C2HO2Br3 (C2/c): calculated and measured properties

Volume
- calculated, r2SCAN+rVV10: 18.78 Å³/atom
- lab: 19.52 Å³/atom (133 K, diffraction)